We ran HSE06 on tetragonal GdVO4 (space group P4/nbm) (remark: doubtful: it includes the strain energy of another functional's geometry) and found that its heat of formation is -3.05 eV atom⁻¹.
We ran PBEsol+D3(BJ) on beta-Ge3N4 (space group P63/m) (+1.2% shear strain between [1-100] and [11-20]) and found that its calculated VBM–CBM gap is 2.33 eV.
When tetragonal SrHfO3 (space group I4/mcm) is calculated with LDA, the me* is 0.60 m₀.
We ran r2SCAN+D3(BJ) on triclinic C4N5S3 (space group P-1) (under 4 GPa) and found that its cell length a is 3.930 Å, its length of lattice vector b is 8.060 Å, its lattice parameter c is 9.463 Å, its ρ is 2.534 g/cm3, its mean nearest-neighbour distance is 1.425 Å and its smallest first-neighbour distance of nitrogen is 1.321 Å. Experimentally, C4N5S3 (P-1) has a = 4.446, b = 8.407, c = 9.671 Å (single crystal, 293 K, single-crystal X-ray diffraction, on the paper's own axes).